First-principles data

NiAs-type IrSn (under an applied pressure of 6 GPa) was studied in DFT (PBEsol), where its calculated E_gap equals 0.00 eV.
Within DFT (PBEsol), Cd1 Se3 Zn2 (Cmc21, No. 36) is found to have a volume per atom of 24.1 A^3/atom.
When unstrained SnO (P4/nmm) is measured, the volume is 18.13 Å³/atom (296 K, diffraction). alpha-SnO (P4/nmm, No. 129) (uniaxial [110] strain of +2.4%) was studied in HSE06+D3(BJ), where its volume per atom equals 16.8 A^3/atom.
Se4 Sn1 Ta1 (P-3m1, No. 164) was studied in rev-vdW-DF2, where its heat of formation equals -0.51 eV/atom.
Co1 In1 Mg1 Zr1 (F-43m, No. 216) (in the MgZrIrIn lattice) was studied in DFT-LDA, where its mh* (harmonic average over directions) equals 1.115 m₀, its arithmetic mean of the Voigt and Reuss shear moduli equals 36.60 GPa, its polycrystalline Young's modulus (Hill) equals 97.20 GPa, its C44 equals 46.90 GPa and its ν_VRH equals 0.328.
Within DFT-LDA, Cu1 Pd7 (Fm-3m, No. 225) is found to have a B0 of 228 GPa.
Sc2AuIn8 (P4/mmm) was studied in hybrid DFT (HSE06), where its calculated E_gap equals 0.00 eV.
C4 Mo1 Si2 Ta1 (P3m1, No. 156) was studied in vdW-DF3-opt1, where its volume per atom equals 11.8 A^3/atom.
Within OFR2, Hf1 Pd4 Zn1 (F-43m, No. 216) is found to have a volume per atom of 16.0 A^3/atom.
In the lab, unstrained HgSe (F-43m) shows a band gap of 0.0 eV (zero-gap material). cinnabar-type HgSe (P3221, No. 154) (+2.4% [11-20]/[1-100] shear strain) was studied in DD-r²SCANH, where its calculated direct band gap equals 1.473 eV and its optical transition energy (median) equals 4.214 eV.
Within PBEsol+SOC, Ag1 F6 Ru1 (R-3, No. 148) (uniaxial [0001] strain of +2.4%) is found to have a maximum atom-resolved spin moment of 2.014 Bohr magnetons and a maximum on-site orbital magnetic moment (absolute value) of 0.036 Bohr magnetons.
Ni2 S2 Se1 Sn1 (C2/m, No. 12) was studied in DFT (r2SCAN), where its lattice parameter a equals 12.31 Å, its cell parameter along the b axis equals 6.716 Å, its unit cell dimension c equals 5.190 Å, its D_calc equals 5.873 g cm⁻³, its mean nearest-neighbour (NN) spacing equals 2.344 Å and its conventional-cell β equals 91.78 deg.
Ge4 Ni1 Pd2 Pt1 (Pm, No. 6) was studied in SOGGA, where its volume per atom equals 15.1 A^3/atom.
Within DFT (r2SCAN), Be1 P1 Pb1 Sb1 (Cc, No. 9) is found to have a ΘD (elastic) of 269.4 K.
In the lab, FePt3 (Pm-3m) shows a volume of 14.42 Å³/atom (diffraction). FePt3 (P4/mmm) was studied in rVV10, where its volume per atom equals 15.3 A^3/atom.
As2 Ba2 Ni1 (I4/mmm, No. 139) was studied in PET-OMat-S (machine-learned potential), where its lowest q = 0 optical phonon frequency ν_opt (minus sign if imaginary) equals 31.67 cm^-1.